First-principles data

[GGA-PBEsol] trigonal CGeSnTa in P3m1, external pressure of 6 GPa: length of lattice vector a = 3.213 Å, lattice constant c = 15.62 Å, volumetric mass density = 9.137 g/cm3, mean nearest-neighbor separation = 2.280 Å, shortest C–neighbor distance in the first coordination shell = 2.011 Å, longest C–X distance (X = first-shell neighbor) = 2.189 Å
[PBE+U] monoclinic CsFe₂K₇O₆ in C2/m: length of lattice vector a = 12.07 Å, lattice parameter b = 5.111 Å, lattice constant c = 11.89 Å, β (conventional cell) = 92.20 deg
[rev-vdW-DF2] monoclinic PbSe₄W in P2/m: length of lattice vector a = 5.734 Å, lattice parameter b = 3.531 Å, lattice constant c = 7.326 Å, volumetric mass density = 7.954 g/cm3, mean nearest-neighbor separation = 2.597 Å, β (conventional cell) = 95.65 deg
[GGA-PBEsol] tetragonal As₂BaHg₂ in I4/mmm, [110] axis strained uniaxially by +2.4%: length of lattice vector a = 4.590 Å, lattice constant c = 12.19 Å, volumetric mass density = 8.905 g/cm3, mean nearest-neighbor separation = 2.893 Å, shortest Hg–neighbor distance in the first coordination shell = 2.877 Å, longest Hg–X distance (X = first-shell neighbor) = 3.289 Å
[GGA-PBE] orthorhombic Ba₂FeNbO₆ in Amm2, biaxially strained by +1.6% in the (001) plane: length of lattice vector a = 8.556 Å, lattice parameter b = 5.797 Å, lattice constant c = 5.657 Å, volumetric mass density = 6.147 g/cm3, mean nearest-neighbor separation = 2.148 Å, shortest Nb–neighbor distance in the first coordination shell = 1.949 Å
[PBE+D3(BJ)] TiS2 in P-3m1: length of lattice vector a = 3.357 Å, lattice constant c = 5.511 Å, volumetric mass density = 3.458 g/cm3, mean nearest-neighbor separation = 2.408 Å, shortest S–neighbor distance in the first coordination shell = 2.408 Å, longest S–X distance (X = first-shell neighbor) = 2.408 Å [experiment: a = 3.407, c = 5.695 Å (CdI2 type, single crystal, X-ray diffraction), density = 3.27 g/cm³ (C6)]
[r²SCAN] CoNi2Cu2 in R3m: length of lattice vector a = 2.477 Å, lattice constant c = 30.81 Å, volumetric mass density = 9.236 g/cm3, mean nearest-neighbor separation = 2.466 Å, shortest Cu–neighbor distance in the first coordination shell = 2.477 Å, longest Cu–X distance (X = first-shell neighbor) = 2.548 Å
[GGA-PBEsol] Ni2GeSi in P21/m, +2% biaxial strain in the (001) plane: length of lattice vector a = 5.333 Å, lattice parameter b = 3.438 Å, lattice constant c = 5.544 Å, volumetric mass density = 7.125 g/cm3, mean nearest-neighbor separation = 2.306 Å, shortest Ge–neighbor distance in the first coordination shell = 2.340 Å
[GGA-PBEsol] rhombohedral As₂In₄PSb in R3m, biaxially strained by +2% in the (0001) plane: length of lattice vector a = 4.431 Å, lattice constant c = 42.15 Å, volumetric mass density = 5.296 g/cm3, mean nearest-neighbor separation = 2.640 Å, shortest In–neighbor distance in the first coordination shell = 2.559 Å, longest In–X distance (X = first-shell neighbor) = 2.820 Å
[GGA-PBEsol] Hf2Ag in I4/mmm, at 1.5 GPa: length of lattice vector a = 3.166 Å, lattice constant c = 11.73 Å, volumetric mass density = 13.13 g/cm3, mean nearest-neighbor separation = 2.954 Å
[GGA-PBEsol] orthorhombic GeNiTi in Pnma, biaxially strained by -1.2% in the (010) plane: length of lattice vector a = 6.105 Å, lattice parameter b = 3.755 Å, lattice constant c = 6.990 Å, volumetric mass density = 7.428 g/cm3, mean nearest-neighbor separation = 2.421 Å, shortest Ni–neighbor distance in the first coordination shell = 2.339 Å [experiment: GeNiTi (Pnma): a = 6.244, b = 3.747, c = 7.147 Å (powder, experimental cell quoted from ICSD 53862, on the paper's own axes); unstrained GeNiTi (NiTiSi type, Pnma): density = 7.11 g/cm³ (293 K, X-ray density, X-ray diffraction)]
[GGA-PBE] tetragonal As₂CoLi₂Mn in P-4m2 (remark: doubtful): length of lattice vector a = 3.808 Å, lattice constant c = 6.227 Å, volumetric mass density = 5.106 g/cm3, mean nearest-neighbor separation = 2.493 Å, shortest Li–neighbor distance in the first coordination shell = 2.688 Å, longest Li–X distance (X = first-shell neighbor) = 2.824 Å